DFT results

Task: estimate the r²SCAN result for a Zn-for-Cu substitution (Zn_Cu) (site 2 of 2) in Cu4Ni5Co (P4/mmm) (12.5% Zn-doped).
Answer: density of states within about 0.4 eV of the Fermi level 0.974 states/eV per atom, spin polarisation near the Fermi level -43.66 %, net spin moment of the cell 7.789 μB and largest spin moment on one atom 2.049 μB

Task: estimate the MACE-MPA-0 (machine-learned potential) result for TiAuCuIn (F-43m).
Answer: formation energy -0.19 eV per atom

Q: What does r²SCAN give for the RhRb2F6 (11-20) surface (P-3m1) (8.8 Å thick film)?
A: The ionization potential is 6.30 eV.

Q: What does HSE06 give for a neutral Si-on-Ge antisite defect (Si_Ge) (site 1 of 2) in Ge2Si9C (Cm) (pure-element reservoirs, 48-atom supercell) (remark: doubtful: it includes the strain energy of another functional's geometry)?
A: The formation energy is -0.15 eV.

Q: What does HSE06 give for a F-for-S substitution (F_S) (next to 1 Mo and 2 W) in MoWS2Se2 (Pmm2) (1/8 substitution)?
A: The theoretical widest gap near the Fermi level is 1.000 eV, the theoretical gap between filled and empty levels is 1.000 eV, the net spin moment of the cell is 1 μB and the largest spin moment on one atom is 0.765 μB.
In experiments on MoWS2Se2 (alloy, P63/mmc), the optical gap is 1.74 eV (nanostructure, UV-Vis absorbance).

Task: estimate the r²SCAN result for SnPSe3 (P21/c).
Answer: lattice constant a 7.205 Å, lattice constant b 7.732 Å and lattice constant c 12.14 Å
Experiment gives it a = 6.808, b = 7.682, c = 11.667 Å (single crystal, 293 K, single-crystal X-ray diffraction, on the paper's own axes).

Task: estimate the HSE06 result for Cu4YP2 (P42/mnm) (remark: doubtful: it includes the strain energy of another functional's geometry).
Answer: formation energy -0.64 eV per atom

Q: What does r²SCAN give for the BaSF (100) surface (C2/m) (11.7 Å thick film)?
A: The ionization potential is 3.37 eV.